DFT results

Task: estimate the DFT (r2SCAN) result for cubic YHfIr2 in Fm-3m.
Answer: E_f -0.9 eV per atom

Q: What does DFT (r2SCAN) give for orthorhombic KNbO3 in Amm2?
A: The E_f is -2.8 eV per atom.
In the lab, it shows a formation enthalpy of -1336 kJ/mol, or -2.769 eV/atom (orthorhombic perovskite, powder, 298 K, oxide melt solution calorimetry with thermochemical cycle).

Task: estimate the r2SCAN+rVV10 result for Na3ScIr2Te6 in C2/m.
Answer: E_f -0.8 eV per atom

Task: estimate the DFT (r2SCAN) result for orthorhombic NaTi4SiN3 in Cmcm.
Answer: E_f -1.4 eV per atom

Q: What does DFT (r2SCAN) give for orthorhombic Rb2Co3Ga13 in Pmma?
A: The E_f is -0.2 eV per atom.

Q: What does DFT (r2SCAN) give for monoclinic Sr3LuHfO5N in Cc?
A: The E_f is -3.0 eV per atom.

Task: estimate the r2SCAN+U result for trigonal HfMo2O8 in P-31c.
Answer: E_f -2.5 eV per atom

Task: estimate the DFT (r2SCAN) result for Ba7GdZr2Ti6O23N in Cm.
Answer: E_f -3.4 eV per atom

Q: What does r2SCANh give for tetragonal Zn16PbSn7Si8P32 in P-4?
A: The E_f is -0.3 eV per atom.

Task: estimate the DFT (r2SCAN) result for rhombohedral KCo7AlAs24 in R3.
Answer: E_f -0.3 eV per atom

Task: estimate the DFT (r2SCAN) result for cubic Li14Ba8Sr9H48 in Fm-3m.
Answer: E_f -0.6 eV per atom

Q: What does DFT (r2SCAN) give for W2ReRh3 in P2/m?
A: The E_f is -0.2 eV per atom.

Task: estimate the DFT (r2SCAN) result for tetragonal NiIr2ZnGaGe2 in P4/nmm.
Answer: E_f -0.2 eV per atom

Task: estimate the r2SCAN+rVV10 result for orthorhombic ordered ZnSn0.5Ge0.5N2 in Pmn21.
Answer: E_f -0.3 eV per atom

Q: What does hybrid DFT (HSE06) give for orthorhombic Rb2NaNbO4 in Pmmn?
A: The E_f is -2.2 eV per atom.

Task: estimate the DFT (r2SCAN) result for tetragonal TiNi2Pd in P4/mmm.
Answer: E_f -0.5 eV per atom